crystal, space group, system, lab value, method, remark, volume [Å³ per atom]
C14H10N4O4, P-1, -0.8% axial strain in the [100] direction, "unstrained C14H10N4O4 (P-1): volume = 10.53 Å³/atom (298 K, diffraction)", rVV10, -, 10.1
Ta2Nb2VN5, P-6m2, "(0001) biaxial strain, ε = -3%", -, GGA-PBEsol, -, 9.8
UCdO4, R-3m, -, UCdO4 (Cmmm): volume = 14.09 Å³/atom (diffraction), mBEEF, -, 12.7
Mg2CdZnS4, Cm, pressurized to 3 GPa, -, CHGNet 0.3.0 (machine-learned potential), -, 21.9
CsAlTe2, Immm, -, -, MACE-MPA-0 (machine-learned potential), -, 42.6
Pb3ZnSSe3, Amm2, pressurized to 0.5 GPa, -, HSE, -, 27.6
YNi2Ga, P6_3/mmc, -, -, BEEF-vdW, -, 16.7
In3As2Sb, Immm, -, -, MACE-MPA-0 (machine-learned potential), -, 25.2
BaP2O4H4, Ccce, -, "volume = 13.64 Å³/atom (296 K, diffraction)", MACE-MPA-0+D3(BJ) (machine-learned potential), -, 13.7
ZnGaSnSb3, Imm2, -, -, LDA, -, 30.0
NiAg5In4, C2/m, -, -, HSE, -, 20.9
SnHg3Se4, I4/mmm, -, -, GGA-PBEsol, -, 23.5
NiAs-type niobium monosulfide, -, +3% axial strain in the [1-100] direction, unstrained NbS (P63/mmc): volume = 15.42 Å³/atom (diffraction), HSE12, -, 15.4
Sr4CuAuAs2, I4mm, -, -, SevenNet-l3i5 (machine-learned potential), -, 28.3
Li2HgSiSe4, Fmm2, -, -, r²SCAN, -, 24.0
C4H6N4O3S2, P-1, pressurized to 3 GPa, "C4H6N4O3S2 (P-1) at ambient pressure: volume = 10.81 Å³/atom (100 K, diffraction)", HSE06+D3, -, 9.4
vanadium dioxide, Cmcm, "(001) biaxial strain, ε = +1.5%", unstrained VO2 (P21/c): volume = 9.79 Å³/atom (diffraction), r²SCAN, -, 11.9
Sn8Si7C, R3m, pressurized to 1 GPa, -, BEEF-vdW, -, 26.3
A15 Zr3Au, -, -, volume = 20.64 Å³/atom (diffraction), GGA-PBEsol, -, 20.2
Cr2FeGaN, P4/mmm, "(001) biaxial strain, ε = +1.2%", -, rMS-RPBEl, doubtful, 11.4
TiIn2AlO6, R3, +1% biaxial strain in the (0001) plane, -, MACE-MPA-0 (machine-learned potential), -, 11.3
CsCl-type barium monoxide, Pm-3m, -, -, AFQMC, -, 18.1
Hf2SnS4Te2, P3m1, -, -, r²SCAN+D3(BJ), -, 25.3
YIr2B2, Fddd, -, volume = 14.40 Å³/atom (diffraction), MACE-MPA-0 (machine-learned potential), doubtful: it relaxed to a cell whose proportions differ from the given one's by over 8%, 14.8
anticotunnite lithia, -, -, Li2O (Fm-3m): volume = 8.18 Å³/atom (diffraction), rigid-ion Morse (force field), -, 7.8
B5AlN4P2, R3, -, -, PET-MAD-S 1.6 (machine-learned potential), -, 8.9
MoPt2, Immm, -, volume = 14.77 Å³/atom (diffraction), MS-PBEl, -, 14.9
C6H18BGaO, P2_1/c, pressurized to 0.5 GPa, "C6H18BGaO (P21/c) at ambient pressure: volume = 9.26 Å³/atom (190 K, diffraction)", HSE06+D3, -, 8.2
ReV2S2Se4, P3m1, -, -, rev-vdW-DF2, -, 19.9
TiCuB, P-3m1, "(0001) biaxial strain, ε = +1.5%", -, GGA-PBEsol, -, 11.6
Ti6N6TeS2, P-31m, -, -, PET-MAD-S 1.6 (machine-learned potential), -, 12.9
sulphur, P4_2/mnm, -, S (Fddd): volume = 25.32 Å³/atom (diffraction), vdW-DF-cx, "doubtful: the k-mesh, or the interpolation on it, may be too coarse", 21.9